Calculated properties

Sb2S2Se (Immm, No. 71) / LDA / calculated electronic band gap: 0.00 eV; vs measured: Sb2S2Se (alloy, Pnma): band gap 1.42 eV (film, optical transmission)
V2CoGa (Ama2, No. 40) / AM05 / near-Fermi-level density of states (DOS, window half-width ≈ 0.2 eV): 0.914 states/eV per atom
NiSbO2 (C2221), spins alternating (100) planes / GGA-PBEsol / total magnetic moment per atom: 0.00 μB per atom
Cu3Al (P6_3/mmc, No. 194) / MACE-MPA-0 (machine-learned potential) / average volume per atom: 12.5 Å3/atom
CaTiPb2O6 (P4mm) / LDA / calculated smallest valence-to-conduction band gap at the same k-point: 1.681 eV
SnGe4Si7 (P3m1, No. 156), (0001) plane strained biaxially by -1.5% / r²SCAN / unit-cell edge length a: 3.898 Å / unit cell dimension c: 19.60 Å / density: 3.900 g/cm3 / mean NN distance: 2.390 Å / shortest bond length from Sn to its first coordination sphere: 2.522 Å / maximum distance from Sn to its first-shell neighbors: 2.590 Å
Al2SiO5 (Pnnm, No. 58) / HSE06 / enthalpy of formation: -3.12 eV per atom; vs measured: formation enthalpy -2592 kJ/mol, or -3.358 eV/atom (298 K, NIST-JANAF thermochemical tables)
Ag3SO4F (P-43m) / r²SCAN / unit-cell edge length a: 4.988 Å / density: 5.868 g/cm3 / mean NN distance: 1.924 Å
In3AlN2As2 (Pmm2, No. 25) / GGA-PBEsol / average volume per atom: 19.5 Å3/atom
Ti3V2N4 (C2/m, No. 12), external pressure of 4 GPa / r²SCAN / average volume per atom: 9.8 Å3/atom
Rb2TiWN4 (I-4, No. 82), +2% (001) biaxial strain, out-of-plane dimension fixed / GGA-PBEsol / conduction-band effective mass: 0.53 m0
CdI2-type tin diselenide, (10-10) plane strained biaxially by +0.75% / MS-PBEl / conduction-band effective mass: 0.39 m0; vs measured: unstrained SnSe2 (trigonal, P-3m1): electron mass 2.9 m_e (density-of-states)
LiAuBr2 (R-3m, No. 166) / GW (G₀W₀@r2SCAN) / calculated smallest valence-to-conduction band gap at the same k-point: 5.275 eV
Ba2LuBiO6 (C2/m) / r²SCAN / enthalpy of formation: -2.71 eV per atom
BaSe (P63/mmc) / HSE06 / calculated smallest valence-to-conduction band gap at the same k-point: 3.297 eV / hole effective mass (harmonic mean over directions): 0.497 m0; vs measured: BaSe (NaCl structure, Fm-3m): smallest direct gap 3.66 eV (2 K, at X)
SnGe4Te5 (Cm), -1% uniaxial strain along [100] / GGA-PBEsol / average volume per atom: 27.0 Å3/atom
Sc2Pd3Ag (P4mm, No. 99) / r2SCAN+rVV10 / near-Fermi-level density of states (DOS, window half-width ≈ 0.2 eV): 0.566 states/eV per atom
yttrium oxybromide (YOBr) (P4/nmm, No. 129), at the lattice parameters of SbOBr / LDA / conduction-band effective mass: 0.66 m0
MgMnCu4Al2 (P4/mmm, No. 123) / GGA-PBEsol (remark: not the ground state) / enthalpy of formation: -0.13 eV per atom
Ti5RuFe4 (P4/mmm, No. 123), uniaxial strain ∥ [110]: +2.4% / r²SCAN / ⟨ε⊥⟩: -0.655 %
KGaSiS4 (C2) / rSCAN (remark: doubtful: it includes the strain energy of another functional's geometry) / enthalpy of formation: -0.98 eV per atom
gamma-copper(I) bromide (F-43m, No. 216) / r²SCAN / GH: 11.63 GPa / Hill Young's modulus EH: 32.38 GPa / stiffness matrix element C11: 57.53 GPa / stiffness matrix element C12: 45.82 GPa / stiffness matrix element C44: 18.38 GPa; vs measured: C11 43.5 GPa, C12 34.9 GPa, C44 14.7 GPa
Ge3Sn3S4Se2 (C2/m) / PET-MAD-S 1.6 (machine-learned potential) / wavenumber of the lowest-lying optical phonon at the Brillouin zone centre (negative if imaginary): -131.1 cm^-1
mercury sulfide (HgS) (Pnma, No. 62) / HSE06+BSE / binding energy of the first direct exciton: 0.367 eV / index of refraction at 589 nm (excitons included): 2.826; vs measured: HgS (cinnabar, P3121): refractive index 2.854 (at 589 nm)
MoWRu6Ge8 (R3, No. 146) / LDA / near-Fermi-level density of states (DOS, window half-width ≈ 0.4 eV): 0.616 states/eV per atom
MgCu2GeSe4 (I-4, No. 82) / GGA-PBEsol / enthalpy of formation: -0.46 eV per atom
W6Mo3Cr3C7N5 (P1, No. 1) / SOGGA / near-Fermi-level density of states (DOS, window half-width ≈ 0.4 eV): 0.334 states/eV per atom
Ba3Pb2Ge2 (Immm) / GGA-PBEsol / enthalpy of formation: -0.51 eV per atom
V2Ru3Ir3 (R-3m, No. 166) / GGA-PBEsol / near-Fermi-level density of states (DOS, window half-width ≈ 0.2 eV): 0.774 states/eV per atom
Cr2CdC (Cm), spins up-up-down / LDA (remark: doubtful) / max. atomic spin moment ms: 0.002 Bohr magnetons
Sr2ZrO2Te2 (I4/mmm, No. 139) / LDA / imaginary refractive index (193 nm): 2.057
Zr4GaSnC2 (P-6m2, No. 187) / GGA-PBEsol / enthalpy of formation: -0.85 eV per atom